half-Heusler CoTiSb (No. 216), at a pressure of 4 GPa / r²SCAN / a: 5.805 Å / mass per unit volume: 7.761 g/cc / mean nearest-neighbor separation: 2.514 Å / d<sub>min</sub>(Sb–first shell): 2.514 Å / longest Sb–neighbour distance in the first coordination sphere: 2.514 Å / volumetric strain: -2.422 % [experiment: CoTiSb (half-Heusler, MgAgAs type, F-43m) at ambient pressure: a = 5.882 Å (ceramic, 300 K, X-ray powder diffraction with Ge standard)]
hexagonal GaAu<sub>2</sub>Gd<sub>2</sub>P (No. 187), at a pressure of 6 GPa / PBEsol / a: 4.278 Å / lattice parameter c: 7.318 Å / mass per unit volume: 11.58 g/cc / mean nearest-neighbor separation: 2.666 Å / d<sub>min</sub>(Ga–first shell): 2.470 Å / longest Ga–neighbour distance in the first coordination sphere: 2.470 Å